SevenNet-l3i5 (machine-learned potential) run on CaRhCl6 in R-3, rhombohedral finished: average volume per atom = 25.2 Å³/atom
OFR2 run on MoZrCN in P4mm finished: average volume per atom = 11.3 Å³/atom
HSE06+D3 run on iodine pentafluoride in Cmc21, orthorhombic (remark: doubtful: two programs disagree under rev-vdW-DF2) finished: average volume per atom = 17.0 Å³/atom [expt.: IF5 (C2/c): volume 15.91 Å³/atom (diffraction)]
HSE06 run on CaLaPd2Si4 in Amm2 finished: average volume per atom = 19.1 Å³/atom
MACE-MPA-0 (machine-learned potential) run on CaPb2 in R-3m, rhombohedral finished: average volume per atom = 35.2 Å³/atom
PET-OMAD-S (machine-learned potential) run on TiRh in Pmma, orthorhombic finished: average volume per atom = 14.4 Å³/atom [expt.: TiRh (P4/mmm): volume 14.95 Å³/atom (diffraction)]
PBEsol run on Ag5PO4F2 in Amm2, orthorhombic finished: average volume per atom = 13.6 Å³/atom
TM run on Sc6GaSi in P-6m2, hexagonal finished: average volume per atom = 20.1 Å³/atom